DFT results

Compound  Symmetry  Case  Theory  Remark  Result  experiment
SrCaIrAuIn4  P1  +1% biaxial strain in the (001) plane  HSE  -  calculated band gap Eg 0.00 eV  -
cadmium tin oxide (CdSn₅O₆)  -  nanosheet  r2SCAN+rVV10  doubtful  ionization potential 5.04 eV  -
lithium vanadium disulfide  C2/m  -  GGA-PBEsol  -  lattice constant a 5.736 Å; unit-cell parameter b 3.291 Å; c lattice constant 6.112 Å; mass density 3.512 g/cm^3; average nearest-neighbor distance 2.408 Å; angle between the a and c axes of the conventional cell 90.07 deg  -
CuOF  C2/m  -  PBEsol+SOC  doubtful: the run may have ended in a false, metastable or unconverged electronic or spin state  magnetization M 0.00 Bohr magnetons per atom  -
intermetallic CsMg₄Bi₃  P4/mmm  -  r²SCAN  -  average electron effective mass 0.35 m_0  -
ZrBi  P213  -  mBEEF  -  E_form -0.50 eV atom⁻¹  -
C₈H₂₀Cu₂I₂N₄S₄  P1̄  at 2 GPa  LDA  doubtful  directionally averaged hole effective mass (harmonic mean) 4.677 m_0  -
HfIrFeB2  I-4m2  -  r2SCAN+rVV10  -  average DOS within approximately ±0.2 eV of the Fermi level 0.579 states/eV per atom  -
potassium mercury bromide (KHgBr₃)  Pm3̄m  -  HSE12s  without LO-TO splitting  highest optical phonon frequency at Γ 141 1/cm  -
Hf2TiPd2Ni2P4  Pm  at 8 GPa  HSE  -  average DOS within approximately ±0.4 eV of the Fermi level 0.158 states/eV per atom  -
Ni3AgIn5  I-4m2  -  r²SCAN  -  average DOS within approximately ±0.2 eV of the Fermi level 0.485 states/eV per atom  -
ordered LaCo₂In₀.₅Ga₁.₅  P4̄m2  +1% uniaxial strain along [001]  r²SCAN  -  lattice constant a 4.191 Å; c lattice constant 10.11 Å; mass density 7.832 g/cm^3; average nearest-neighbor distance 2.585 Å; d_min(La–first shell) 3.148 Å; largest La–ligand distance in the first coordination shell 3.491 Å  -
thortveitite-type Mg2As2O7  C2/m  -  r²SCAN  -  avg. NN distance at the As site (5 neighbors) 1.864 Å  -
intermetallic BaPd₃Ni₂  P6/mmm  -  PET-OMat-S (machine-learned potential)  -  isotropic shear modulus μ (Hill approximation) 42.25 GPa; Young's modulus E in the Hill approximation 111.0 GPa; single-crystal elastic constant C11 139.3 GPa; single-crystal elastic constant C12 64.98 GPa; single-crystal elastic constant C13 80.91 GPa; single-crystal elastic constant C33 170.1 GPa  -
intermetallic Nb₂MoAu₂  I4/mmm  -  HSE  -  average DOS within approximately ±0.2 eV of the Fermi level 0.422 states/eV per atom; isotropic shear modulus μ (Hill approximation) 76.80 GPa; Young's modulus E in the Hill approximation 205.5 GPa; single-crystal elastic constant C11 311.6 GPa; single-crystal elastic constant C12 177.8 GPa; single-crystal elastic constant C13 156.6 GPa  -
zinc molybdate  C2/c  -  r2SCAN+rVV10  -  mean atomic volume 11.7 Å³ per atom  ZnMoO4 (P-1): volume 14.27 Å³/atom (diffraction)